Q: What does optPBE-vdW give for HfPbSe3 (space group P-1)?
A: The atomic volume is 28.9 Å³/atom.

Task: estimate the DFT-r2SCAN result for BiTaLi2O6 (space group R3) ((0001) biaxial strain, ε = +1%).
Answer: low-frequency dielectric constant 30.3

Task: estimate the r2SCAN+rVV10 result for Hg4CdSe3Te2 (space group Imm2).
Answer: formation energy -0.27 eV/atom

Task: estimate the DFT-HSE06 result for VMgO3 (space group Cmcm).
Answer: computed Eg 4.04 eV

Task: estimate the MVS result for Al4Ga3InP8 (space group R3m).
Answer: CBM effective mass 0.35 m_0

Task: estimate the DFT-PBEsol result for SnTaBa2O6 (space group P4/mmm) (+1.5% axial strain along [110] at fixed cross-section).
Answer: density of states N(E) averaged over approximately EF ± 0.2 eV 0.096 states/eV per atom, strain energy 2.594 meV/atom and uniaxial stress (+ tensile, − compressive) 3.820 GPa

Q: What does DFT (LDA) give for AlLuIn2Se6 (space group R3) (remark: doubtful: it includes the strain energy of another functional's geometry)?
A: The formation energy is -0.85 eV/atom.

Task: estimate the PET-MAD-S 1.6+D3(BJ) (machine-learned potential) result for calcium ferrite-type In2SrO4 ((010) in-plane biaxial strain of -3%, no out-of-plane cell relaxation).
Answer: strain energy 25.57 meV/atom and average in-plane stress (tensile positive) -10.96 GPa

Task: estimate the DFT-r2SCAN result for Ir3RuSr8 (space group Pm-3m) (uniaxial strain ε = -1% along [111]).
Answer: density of states N(E) averaged over approximately EF ± 0.4 eV 0.723 states/eV per atom, strain energy 0.196 meV/atom and uniaxial stress (+ tensile, − compressive) -0.215 GPa

Task: estimate the DFT-PBEsol result for InB3P2Sb2 (space group P-4m2).
Answer: lowest optical phonon frequency at Γ (imaginary shown as negative) 68.16 1/cm

Q: What does DD-RSH-CAM give for BaMoO4 (space group I41/a) (on the lattice of PbMoO4)?
A: The computed smallest valence-to-conduction band gap at the same k-point is 7.222 eV.
Experiment gives unstrained BaMoO4 (scheelite, I41/a) an optical gap of 4.3 eV (powder, solid-state synthesis at 900 C, crystallite size 154 nm, UV-Vis absorption).

Task: estimate the DFT-r2SCAN result for ordered Mg0.25Cd0.75S (space group R3m) ((10-10) biaxial strain, ε = -3%).
Answer: atomic volume 24.0 Å³/atom

Q: What does DFT-PBEsol give for GaAl2CuLa (space group I4mm) ((001) biaxial strain, ε = +3%) (remark: without LO-TO splitting)?
A: The highest-frequency Γ mode without LO–TO splitting is 292 1/cm.

Q: What does DFT-HSE06 give for TiSe2 (space group Pbcn)?
A: The computed smallest valence-to-conduction band gap at the same k-point is 0.628 eV.
Experimentally, TiSe2 (P-3c1) has a band gap of 0.11 eV (film, 2 layers, 10 K, ARPES).

Task: estimate the HSE06+BSE result for ilmenite-type NiMnO3 ((0001) biaxial strain, ε = -3%).
Answer: binding energy of the first direct exciton 1.008 eV, lowest optically allowed excitonic transition energy 2.643 eV and real part of the complex refractive index at 589 nm with excitonic effects 2.834

Q: What does DFT-r2SCAN give for Au4Ge4BiSb3 (space group P3m1)?
A: The formation energy is 0.11 eV/atom.

Task: estimate the DFT-HSE06 result for Sc2PdCuAl4 (space group Amm2).
Answer: atomic volume 16.8 Å³/atom

Q: What does PET-OMat-S (machine-learned potential) give for Al2Ga2PSb2As (space group C2)?
A: The B0 is 57 GPa.

Q: What does DFT (LDA) give for Mg4Sb2O (space group I4/mmm) (same cell size and shape as Mg4Bi2O) (remark: without LO-TO splitting)?
A: The highest-frequency Γ mode without LO–TO splitting is 348 1/cm.

Task: estimate the DFT-r2SCAN result for InAlY2O6 (space group Cm) ((100) biaxial strain, ε = -2%).
Answer: strain energy 9.274 meV/atom and average in-plane stress (tensile positive) -5.926 GPa

Q: What does MACE-MPA-0+D3(BJ) (machine-learned potential) give for InTlK2O4 (space group P2/m)?
A: The atomic volume is 15.3 Å³/atom.

Task: estimate the WC result for Na3TeF (space group Pm-3m) (-1.6% biaxial strain in the (001) plane) (remark: without LO-TO splitting).
Answer: highest-frequency Γ mode without LO–TO splitting 284 1/cm

Task: estimate the DFT-HSE06 result for AlIn2As3 (space group P6322).
Answer: computed Eg 0.00 eV

Q: What does GFN1-xTB (tight binding) give for Mo4S2Se5Te (space group P3m1) (remark: doubtful: it relaxed to a cell whose proportions differ from the given one's by over 8%)?
A: The c44 is 13.13 GPa and the ν (Hill average) is 0.294.

Q: What does GW (G0W0@r2SCAN) give for orthorhombic BeSiN2 (space group Pna21) (+1.6% biaxial strain in the (001) plane, other dimensions held)?
A: The computed Eg is 7.03 eV.

Task: estimate the WC result for AlCuCoHf (space group Pmm2).
Answer: atomic volume 14.3 Å³/atom

Q: What does DFT-HSE06 give for cubic antiperovskite Mg3NSb ((001) biaxial strain, ε = -1.6%) (remark: doubtful: the k-points may have missed a band edge, or a crossing of bands)?
A: The computed Eg is 1.41 eV.
As measured, Mg3NSb (Pm-3m) has a smallest direct gap of 1.3 eV (film, 295 K, optical absorption onset).

Q: What does DFT-HSE06 give for CsK4F5 (space group C2/m)?
A: The computed Eg is 7.90 eV.

Q: What does vdW-DF-cx give for SnPbO3 (space group C2/m) (remark: doubtful: it includes the strain energy of another functional's geometry)?
A: The formation energy is -1.53 eV/atom.

Task: estimate the DFT-r2SCAN result for CoNiO2 (space group R-3m) ((0001) biaxial strain, ε = +1.2%).
Answer: density of states N(E) averaged over approximately EF ± 0.2 eV 0.204 states/eV per atom, mean carrier speed at the Fermi energy 4.080 10⁵ m/s, strain energy 2.984 meV/atom and average in-plane stress (tensile positive) 4.151 GPa

Task: estimate the DFT-HSE06 result for Ta3TiN4 (space group P-6m2).
Answer: density of states N(E) averaged over approximately EF ± 0.2 eV 0.314 states/eV per atom

Task: estimate the WC result for BiEr2Te (space group R-3m).
Answer: magnetic moment 1.23 Bohr magnetons per atom